DFT results

Sc3Ag2In (P4/mmm)
functional: BEEF-vdW
heat of formation: -0.29 eV atom⁻¹

AuCuIn2Si4 (P3m1)
functional: PET-MAD-S 1.6 (machine-learned potential)
elastic stiffness coefficient c11: 101.7 GPa
elastic stiffness coefficient c12: 71.93 GPa
elastic stiffness coefficient c13: 65.46 GPa
elastic stiffness coefficient c33: 115.4 GPa
elastic stiffness coefficient c44: 0.60 GPa

SrIr4P3 (P4/mmm)
functional: DFT (PBEsol)
heat of formation: -0.69 eV atom⁻¹

CsCdInCl6 (P312)
functional: r2SCAN meta-GGA
electron effective mass m*: 0.71 m0

Ta11Cr (Cmmm)
functional: DFT (PBEsol)
volume: 17.2 Å³ per atom

Ru2Ge (P63/mmc)
functional: LAK
mean density of states in a window of roughly ±0.2 eV centred on EF: 0.773 states/eV per atom
spin polarisation near the Fermi level: -41.55 %
largest local magnetic moment (spin contribution): 1.410 μB

CaGa2S4 (I422)
functional: r2SCAN meta-GGA
volume: 22.2 Å³ per atom
experiment: CaGa2S4 (P21/c): volume = 22.55 Å³/atom (270 K, diffraction)

Ti2Nb2AgCu5 (P4mm)
functional: DFT (PBEsol)
heat of formation: 0.03 eV atom⁻¹

PdPt5 (C2/m), at 7.5 GPa
functional: SG4
volume: 14.5 Å³ per atom

MnGe (P213), +1% biaxial strain in the (111) plane
functional: HSE06 hybrid DFT
computed band gap Eg: 0.00 eV
experiment: unstrained MnGe (P213): band gap = 0 eV (a metal, no gap)

ZnGeO3 (Amm2)
functional: SOGGA
Hill shear modulus: 37.07 GPa
modulus of elasticity (Hill average): 98.94 GPa
isotropic Poisson ratio (VRH): 0.335
longitudinal wave velocity of the polycrystalline aggregate: 5.858 km s⁻¹
transverse wave speed cT in a polycrystalline solid: 2.922 km s⁻¹

La2N3 (P-3m1)
functional: r²SCAN+SOC
mean density of states in a window of roughly ±0.2 eV centred on EF: 1.301 states/eV per atom

YMnC2 (Cmcm), spins parallel
functional: DFT (PBEsol)
magnetization M: 0.40 μB/atom

Sn3S5Te (P3m1), on the lattice of Zr3S5Te
functional: HSE06+D3(BJ)
computed band gap Eg: 0.00 eV

Ca3In2O6 (I4/mmm)
functional: MACE-MPA-0 (machine-learned potential)
heat of formation: -2.27 eV atom⁻¹

C6H18Cr2N12 (R-3), +1.6% uniaxial strain along [1-100]
functional: r2SCAN meta-GGA
magnetization M: 0.16 μB/atom

KAlTe2 (Cccm)
functional: DFT (PBEsol)
heat of formation: -0.70 eV atom⁻¹

VAg8 (I4/mmm), no spin
functional: BEEF-vdW
volume: 18.1 Å³ per atom

Mg4PdZn2 (R-3m)
functional: PET-OMat-S (machine-learned potential)
heat of formation: -0.25 eV atom⁻¹

BaRh3Sn2 (P6/mmm), -3% biaxial strain in the (11-20) plane, other dimensions held
functional: DFT (PBEsol)
mean density of states in a window of roughly ±0.2 eV centred on EF: 0.305 states/eV per atom
strain energy: 39.78 meV per atom
mean in-plane normal stress in the tension-positive convention: -11.22 GPa

CI2Se4 (Pna21)
functional: HSE06+D3
computed Eg^dir: 2.484 eV

Ti4Ni (I4/m)
functional: r2SCAN meta-GGA
ρ: 5.366 g/cc
mean nearest-neighbour distance: 2.615 Å
cell parameter a: 7.116 Å
unit-cell edge length c: 3.058 Å
⟨dNN⟩ (Ni site, 8-fold coordination): 2.615 Å

GaAsS4 (I-4)
functional: DFT-LDA
remark: doubtful
reciprocal of the direction-averaged inverse hole effective mass: 0.463 m0

MgC2 (P42/mnm)
functional: rev-vdW-DF2
volume: 12.7 Å³ per atom